Simulation summary

PBEsol gives Cd₃HgS₂Se₂ in P3m1, no. 156 a density of 5.914 g/cm³, a mean distance to the nearest neighbour of 2.567 Å, a lattice constant a of 4.225 Å, a lattice constant c of 13.80 Å and a mean distance from the Cd site to its 4 nearest neighbours of 2.588 Å. Measurements on Co (P63/mmc) find an ordered moment of 1.71 μB (powder, for Co). PBE predicts that α-cobalt metal in P6₃/mmc, no. 194 has a density of states within about 0.2 eV of the Fermi level of 0.844 states/eV per atom, a spin polarisation near the Fermi level of -62.44 % and a largest spin moment on one atom of 1.656 μB.